Calculated properties

compound; space group; system; functional; remark; result; observed
NiTe2; Pa-3; neutral Ni-on-Te antisite, 24-atom cell, Te-rich; DFT (PBEsol); doubtful; defect formation energy 3.06 eV; -
Nb2AsP; Imm2; (010) surface plane, slab thickness = 5.1 Å; DFT (PBEsol); -; "mean distance to the nearest neighbour 2.498 Å; distance between the film's outermost nuclei 3.408 Å; shortest distance between two atoms 2.442 Å"; -
TaS2; -; neutral Ta vacancy in a sheet, 36-atom cell, S-rich; PET-OMat-S (machine-learned potential); -; defect formation energy 2.18 eV; -
LiNiVO4; Cmcm; Pb substituting for Li, 1 in 4; DFT (PBE); -; "net spin moment of the cell 6.999 μB; largest spin moment on one atom 1.447 μB"; -
IrSn2; Fm-3m; (110) surface plane, slab thickness = 4.5 Å; DFT (PBEsol); doubtful; density of states within about 0.2 eV of the Fermi level 0.492 states/eV per atom; -
SnGeSi2O8; Pmmm; Bi dopant on a Sn site (Bi_Sn), site fraction 1/4; PW91; doubtful: the moment doesn't fit the electron count, so bands are partly filled on this k-mesh; "net spin moment of the cell 0.765 μB; largest spin moment on one atom 0.141 μB"; -
Heusler TiCo2Mn; Fm-3m; -; PW91; -; net moment 1.23 μB per atom; -
3R-MoS2; R3m; sheet, 4 layers; HSE06@PBE; doubtful; ionization potential 5.23 eV; MoS2 (2H monolayer, P63/mmc): ionisation energy 6.02 eV (monolayer, UPS)